DFT results

MgZn4S4Se (space group R3m) / r²SCAN+D4 / calculated band gap 2.23 eV
Sr2Ni2In5Sn (space group C2) / r²SCAN+rVV10 / calculated band gap 0.00 eV
CuGa2PSe2 (space group I-4m2), with the lattice vectors of CuIn2PSe2 / HSE06 / calculated band gap 0.58 eV
CdHgS2 (space group I-42d) / GW (G₀W₀@HSE06) / calculated band gap 1.34 eV
InTaO4 (space group F-43m) / HSE06 / calculated band gap 5.78 eV
delafossite PtCoO2, biaxial ε∥ = -1.5%, (10-10) plane / HSE06 / calculated band gap 0.00 eV [experiment: unstrained PtCoO2 (delafossite 3R, R-3m): band gap = 0 eV (metallic, no gap)]
N4I3BrCl4 (space group P-1) / HSE06+D3(BJ) / calculated band gap 2.52 eV
Li2CuSbS4 (space group I-4) / HSE06 / calculated band gap 2.12 eV
Pt2CuAl (space group P4/mbm), on the lattice of Pt2PdAl / HSE06 / calculated band gap 0.00 eV
TiNbCN (space group Pmm2) / r2SCAN / calculated band gap 0.00 eV
sphalerite (ZnS), biaxial ε∥ = +1.6%, (110) plane / QSGW / calculated band gap 3.95 eV [experiment: unstrained ZnS (sphalerite, F-43m): band gap = 3.7 eV (0 K)]
InAl3As4 (space group P-43m) / HSE06 / calculated band gap 2.20 eV